crystal	symmetry	system	functional	result	measured
wurtzite Si0.5Ge0.5	P6_3mc, No. 186	-	r2SCAN meta-GGA	longitudinal wave velocity of the polycrystalline aggregate 6.576 km/s; v_t (polycrystal) 4.033 km/s; elastic Debye temperature θ_D 478.2 K	-
LuNbO2Se2	P-4m2, No. 115	-	MACE-MPA-0 (machine-learned potential)	atomic volume 21.1 A^3/atom	-
lead(II) selenide (PbSe)	-	nanosheet	PET-OMat-S (machine-learned potential)	lowest optical-branch frequency at the BZ center (negative for an imaginary mode) 29.97 1/cm	-
NiFe	P4mm	-	MACE-MPA-0 (machine-learned potential)	atomic volume 11.4 A^3/atom	NiFe (P4/mmm): volume = 11.49 Å³/atom (diffraction)
anatase titania	-	-	DFT-LDA	hole effective mass m_h* harmonically averaged over directions 1.364 m₀	hole mass = 0.8 m_e (anatase)
ordered VS0.5Se0.5Te	Cm, No. 8	-	rVV10	calculated energy gap 0.00 eV	-
Sr6FeNi3O12	R32	-	r2SCAN meta-GGA	largest local magnetic moment (spin contribution) 4.050 Bohr magnetons	-
BaEuNi4P4	C2/m	+1.2% biaxial strain in the (100) plane	DFT (PBEsol)	atomic volume 16.6 A^3/atom	-